Crystal & Symmetry & System & experimental value & Functional & ΔEf [eV/atom] \\
\hline
Ba2TaO5 & P-1 & - & - & DFT-r2SCAN & -3.02 \\
MgScN & P4/nmm & - & - & r2SCAN+rVV10 & -1.36 \\
ScIr5PtSnB & Imm2 & - & - & DFT-r2SCAN & -0.49 \\
Y5C & P6_3/mmc & - & - & DFT-r2SCAN & -0.20 \\
Pt2NiIn & P4/mmm & - & - & DFT-r2SCAN & -0.36 \\
ScCoPdSn & P4/nmm & - & - & DFT-r2SCAN & -0.65 \\
Cu6ZnSn & P4/mmm & - & - & DFT-r2SCAN & 0.21 \\
Cu2Ge2O5 & C2 & - & - & DFT-r2SCAN & -1.32 \\
V2O3 & Fddd & - & V2O3 (hexagonal, R-3c): formation enthalpy = -1218.8 kJ/mol (298 K) & DFT-r2SCAN & -2.58 \\
CrHfO5 & R-3m & - & - & r2SCAN+rVV10 & -2.48 \\
rutile GeO2 & - & - & formation enthalpy = -580.1 kJ/mol, or -2.004 eV/atom (298.15 K) & DFT-HSE06 & -1.70 \\
Fe2PdAg & P4/nmm & - & - & DFT-r2SCAN & -0.08 \\
Th3TlC & Pm-3m & - & - & DFT-r2SCAN & -0.31 \\
NiCoTe3 & Cmc21 & - & - & r2SCAN+rVV10 & -0.19 \\
Al5B3 & P21/m & no spin & - & DFT-r2SCAN & -0.03 \\
Cs2Mg2Be3F12 & P2_13 & - & - & DFT-r2SCAN & -3.57 \\
Sr2CoSe4 & Pc & - & - & DFT-r2SCAN & -1.44 \\
Tl4TiO4 & P2_1/m & - & - & DFT-r2SCAN & -1.59 \\
RbCuCoO2 & P21 & - & - & r2SCAN+U & -1.12 \\
ZnGaSe2 & P-3m1 & - & - & r2SCAN+rVV10 & -0.60 \\
WMo2O7 & P4/mbm & - & - & r2SCAN+rVV10 & -2.03 \\
Na4Fe2Mo3O14 & R3m & - & - & r2SCAN+U & -1.98 \\
ScVWO7 & P21/c & - & - & r2SCAN+rVV10 & -2.81 \\
NiFe2SiO6 & P-1 & - & - & r2SCAN+U & -2.00 \\
BiIrO3 & C2/c & - & - & r2SCAN+rVV10 & -1.01 \\
Ti5Os7Sb3 & R3m & - & - & DFT-r2SCAN & -0.33 \\
Cr6Co3NiSi2C2 & Ima2 & - & - & DFT-r2SCAN & -0.18 \\
TaCO4 & Cmmm & - & - & r2SCAN+rVV10 & -2.26 \\
Mg3ScAlN4 & P63mc & - & - & DFT-r2SCAN & -1.23 \\
Co2IrBi & P-3 & - & - & r2SCAN+rVV10 & 0.13 \\
TaAs & P6_3/mmc & - & - & DFT-r2SCAN & -0.60 \\
MgC & Pma2 & - & - & r2SCAN+rVV10 & 0.04 \\